DFT results

According to r²SCAN, gamma-Ca2SiO4 (space group Pnma) has a bulk modulus B0 of 99 GPa. Experimentally, Ca2SiO4 (P21/c) has a bulk modulus of 103 GPa (powder).

At the r2SCAN+rVV10 level, cesium antimonide (CsSb) (space group No. 14) shows a bulk modulus B0 of 15 GPa.

According to r²SCAN, Sc16PtGa6Al9 (space group Fm-3m) has a bulk modulus B0 of 84 GPa.

According to r²SCAN, the Th-Zr-Pt compound ThZr3Pt4 (space group No. 51) has a bulk modulus B0 of 162 GPa.

At the r2SCAN+U level, lithium manganese niobium oxide (Li3MnNb3O7) (space group No. 156) shows a bulk modulus B0 of 157 GPa.

At the r2SCAN+U+rVV10 level, AgCs4CuF9H (space group No. 47) shows a bulk modulus B0 of 26 GPa.

According to r2SCAN+U, cesium vanadium fluoride (CsVF3) (space group No. 194) has a bulk modulus B0 of 60 GPa.

According to r²SCAN, BiMn2O3ScSr (space group No. 107) has a bulk modulus B0 of 81 GPa.

At the r2SCAN+D4 level, Sb2As2Se3 (space group R-3m) shows a bulk modulus B0 of 36 GPa.

At the r²SCAN level, nickel beryllium oxide (NiBe3O) (space group No. 115) shows a bulk modulus B0 of 167 GPa.

According to r²SCAN, Al2Fe2Mn6Nb2TaZr2 (space group No. 82) has a bulk modulus B0 of 105 GPa.

According to r²SCAN, AlB2-type NbB2 (space group P6/mmm) has a bulk modulus B0 of 296 GPa.

At the r²SCAN level, ZrTiMn2Ge2 (space group Pmc21) shows a bulk modulus B0 of 119 GPa.

According to r2SCAN+rVV10, BaO6Sb2 (space group No. 162) has a bulk modulus B0 of 100 GPa.

At the r2SCAN+U level, barium uranium oxide (BaU2O6) (space group No. 60) shows a bulk modulus B0 of 77 GPa.

According to r²SCAN, cobalt palladium silicide (CoPd5Si2) (space group No. 81) has a bulk modulus B0 of 177 GPa.